Simulation summary

C1 F2 Sc2 (space group P-3m1, no. 164)
functional: a learned potential, on slabs that it relaxed and DFT didn't
mean surface energy of the equilibrium shape, from slabs that a learned potential relaxed and DFT didn't: 0.42 J/m²
share of the equilibrium shape on its main form of face, from slabs that a learned potential relaxed and DFT didn't: 77 %
flatness of the equilibrium shape, from slabs that a learned potential relaxed and DFT didn't: 6.88
elongation of the equilibrium shape, from slabs that a learned potential relaxed and DFT didn't: 1
sphericity of the equilibrium shape, from slabs that a learned potential relaxed and DFT didn't: 0.52

NaCuO2 (sodium cuprate(III)) (space group Cmcm, no. 63)
functional: r2SCAN
computed band gap: 0.81 eV

Ga2CrO6 (space group P-31m)
functional: r²SCAN+rVV10
density: 5.72 g/cm³
cohesive energy: 4.72 eV/atom

Al8Ga28N36 containing carbon as an impurity
functional: HSE06 multiphonon capture (equal parabolas, linear coupling) plus radiative capture
log10 of the hole capture coefficient: -6.75 cm³/s

PbMgI4 (space group P2/m), (010) surface
functional: r²SCAN+rVV10
surface energy: 0.24 J/m²

Si doped with 9×10¹⁴ cm⁻³ As under +0.36% strain
functional: VASP (PBEsol)
binding energy: 33.5 meV
rms radius: 3.34 nm
freeze-out temperature: 60.2 K

Cd-doped GaSe (10^16.5 cm⁻³) grown at 900 °C with an anion share of 0.7
functional: our DFT code (r²SCAN)
log10 of the holes per cm³: 16.35
log10 of the solubility per cm³: 18.47
supersaturation: -0.604 eV

Tb2Al3C3H2 (space group R3m, no. 160)
functional: r2SCAN
formation energy: -0.49 eV per atom

Ge4 Mo3 Si2 (space group P4/nmm, no. 129)
functional: r2SCAN
net magnetic moment: 0.00 μB per atom

Ga1 Pd1 Y1 (space group Pnma, no. 62)
functional: r2SCAN
net magnetic moment: 0.00 μB per atom

CsGaH2 (space group Pnma)
functional: HSE06
computed least direct gap: 1.96 eV

Cl2 Nd2 O7 Ta2 (space group C2/m, no. 12)
functional: r2SCAN
formation energy: -3.29 eV per atom

Ge1 I2 La2 (space group R-3m, no. 166)
functional: vdW-DF3-opt2
volume: 36.7 Å³ per atom
expt.: volume 37.51 Å³/atom (diffraction)

Bi1 F4 K1 (space group I41/amd, no. 141)
functional: r2SCAN
density: 5.53 g/cm³
energy above competing phases: 29 meV/atom
cohesive energy: 3.85 eV/atom

Mo1 Na1 O6 V1 (space group Cm, no. 8)
functional: r²SCAN+U
net magnetic moment: 0.00 μB per atom

LaPd3Ga2 (space group P6/mmm)
functional: r2SCAN
net magnetic moment: 0.00 μB per atom

Fe1 Pr1 Si2 (space group P21/m, no. 11)
functional: r2SCAN
density: 5.87 g/cm³
energy above competing phases: -7 meV/atom
states at Fermi level: 0.37 per eV per atom

Ac1 As4 K1 Rh4(001) slab (space group P4/mmm, no. 123)
functional: r²SCAN+rVV10
work function: 1.49 eV

Pt3In/Re(0001) (ε = +0.5%, T = 250 °C)
functional: VASP (RPBE)
lowest exchange energy with the second layer: 1.11 eV
CO adsorption energy: -0.768 eV
M-CO stretch of atop CO: 432 cm⁻¹
C-O stretch of atop CO: 2048 cm⁻¹

Au1 Cd1 Pt2 (space group R-3m, no. 166)
functional: PBE
formation energy: -0.09 eV per atom

Ba2Mg2Bi2O (space group I4/mmm)
functional: r²SCAN+rVV10
density: 6.42 g/cm³
energy above competing phases: 218 meV/atom
cohesive energy: 3.67 eV/atom

CrB-type ThRh
functional: PBE
formation energy: -0.94 eV per atom
expt.: formation enthalpy -232.6 kJ/mol (orthorhombic, 298 K)

ZrO2: monoclinic ZrO2 with 2 N and 3 H added, in charge state +1, structure 16141f
functional: our DFT code (PBEsol)
energy from the start: -1.72 eV

BaMg2Bi2 (space group P-3m1)
functional: r2SCAN
electronic permittivity by r2SCAN: 10.51